First-principles data

r2SCAN+SOC predicts that CsCuC2 [P42/mmc] has a theoretical bandgap energy of 1.80 eV.

GGA-PBEsol predicts that BaZnTe2O7 [Ama2] (-1% biaxial strain in the (001) plane) has a theoretical bandgap energy of 1.84 eV.

In experiments on unstrained GaN (wurtzite, P63mc), the band gap is 3.5 eV. GGA-PBEsol predicts that B1 GaN ([001] axis strained uniaxially by +1%) has a theoretical bandgap energy of 0.44 eV.

PBEsol+DMFT gives Ni4ZnAs3 [P-6m2] a theoretical bandgap energy of 0.00 eV.

In experiments on unstrained Ba2WO5 (Pnma), the band gap is 3.9 eV (powder, UV-vis diffuse reflectance). GGA-PBEsol predicts that Ba2WO5 [Pnma] ([100] axis strained uniaxially by +2.4%) has a theoretical bandgap energy of 2.90 eV.

HSE12 predicts that ordered Sc0.25Ga0.5Al0.25N [R-3m] (lattice parameters set to ScIn2AlN4 values) has a theoretical bandgap energy of 2.74 eV.

In the lab, unstrained SrHfO3 (cubic perovskite, Pm-3m) shows a band gap of 6.1 eV. HISS predicts that tetragonal perovskite SrHfO3 (+3% biaxial strain parallel to (100)) has a theoretical bandgap energy of 6.19 eV.

In experiments on ZnO (phase not stated), the band gap is 3.4 eV (intrinsic, undoped). HSE predicts that rock-salt ZnO (+1% [001] uniaxial strain, lateral dimensions fixed) has a theoretical bandgap energy of 2.62 eV.